Crystal, Symmetry, System, Method, Remark, Result, measured
Nb₆Mo₂WPt₃, "Immm, No. 71", -, PET-OMat-S (machine-learned potential), -, Voigt–Reuss–Hill shear modulus 32.81 GPa; VRH-averaged elastic modulus E 93.51 GPa; Poisson's ratio (Hill) 0.425; longitudinal acoustic velocity (polycrystalline average) 4.519 km/s; transverse elastic wave velocity in the polycrystal 1.631 km/s; Debye temperature from elastic constants 214.4 K, -
ScRhTe, F-43m, -, PBEsol, -, formation energy -1.09 eV/atom, -
NaLiO, F-43m, -, r²SCAN, -, volume per atom 11.3 Å³ per atom, -
monoclinic AgCNS, -, -, r²SCAN, doubtful: it relaxed to a cell whose proportions differ from the given one's by over 8%, formation energy 0.17 eV/atom, formation enthalpy 21 kcal/mol
CsOsF₆, "R3̄m, No. 166", -, mBJ, -, magnetic moment 0.38 μ_B/atom, -
SiC, "P6̄m2, No. 187", -2% uniaxial deformation along [0001], r2SCAN+rVV10, -, theoretical E_gap 1.98 eV, "unstrained SiC (6H, P63mc): band gap 2.86 eV (300 K)"
Sn₂GeSi, "R3m, No. 160", -, r2SCAN+rVV10, -, volume per atom 27.8 Å³ per atom, -
Al₄P₃N, "Pm3̄m, No. 221", -, HSE06, -, transverse elastic wave velocity in the polycrystal 5.150 km/s; Debye temperature from elastic constants 702.4 K, -
MgZnPb₂As₄, "I4̄, No. 82", -, WC, -, theoretical E_gap 0.00 eV, -
Mg₂ZnIn₂Se₆, "P1, No. 1", -, PBEsol, -, Voigt–Reuss–Hill shear modulus 15.68 GPa; VRH-averaged elastic modulus E 40.73 GPa; highest Gamma-point phonon wavenumber of the calculated cell 318.5 cm-1; enthalpy of mixing ΔH_mix from the R3 end members Zn₃In₂Se₆ and Mg₃In₂Se₆ 1.457 meV/atom; Poisson's ratio (Hill) 0.299; longitudinal acoustic velocity (polycrystalline average) 3.434 km/s, -
Hf₃TiPd₂, "P4mm, No. 99", under biaxial strain of -2.4% in the (001) plane, PBEsol, without LO-TO splitting, highest Γ-point phonon frequency 261 cm-1, -
TiRh₂Al₃, "P4/mmm, No. 123", under biaxial strain of -0.75% in the (001) plane, HSE06, without LO-TO splitting, highest Γ-point phonon frequency 394 cm-1, -
Nb₂SeS₃, "Cm, No. 8", -, r2SCAN+D3(BJ)-ATM, -, volume per atom 20.5 Å³ per atom, -
BaLiCu₂, "R3m, No. 160", -, PBEsol, without LO-TO splitting, highest Γ-point phonon frequency 344 cm-1, -
HfRu₂Si₂, "I4/mmm, No. 139", -, HSE06, -, density of states within about 0.2 eV of the Fermi energy 0.230 states/eV per atom, -
Ag₂CdO₄, "I4₁/a, No. 88", -, SevenNet-0 (machine-learned potential), -, incompressibility 101 GPa, -
Ir₃Ge, "I4/mcm, No. 140", -, PBEsol, -, incompressibility 314 GPa, -
LaNi₂Mg, "R3̄m, No. 166", -, optB88-vdW, -, density of states within about 0.2 eV of the Fermi energy 0.614 states/eV per atom; ⟨vF⟩ 3.656 10⁵ m/s, -
Cs₄Sn₃PbSb₄, "P3m1, No. 156", "-2.4% equibiaxial strain in (101̄0), other strain components zero", PBEsol, -, min. optical phonon freq. at Γ (imag. as negative) 28.23 cm-1, -
V₂BC, "Amm2, No. 38", -, PBEsol+DMFT, -, highest long-lived on-site d-electron moment in the paramagnetic (PM) phase 0.108 Bohr magnetons; largest instantaneous d-shell moment m_inst 1.767 Bohr magnetons; quasiparticle mass enhancement 1.189, -
YCu₃Ge, "P4mm, No. 99", -, HSE06, without LO-TO splitting, highest Γ-point phonon frequency 269 cm-1, -
CaIrO3-type MgGeO₃, -, "under uniaxial strain of +2.25% in the [010] direction, other dimensions fixed", PBEsol, -, static dielectric constant 25.6, "unstrained MgGeO3 (Pbca): static permittivity 6.8 (polycrystal, microwave dielectric measurement)"
TaNi2Si2, I4/mmm, -, r²SCAN, -, volume per atom 12.6 Å³ per atom, -
Mg4Au3Ga, P4/mmm, -, r²SCAN, -, volumetric mass density 8.851 g/cm³; ⟨dNN⟩ 2.829 Å, -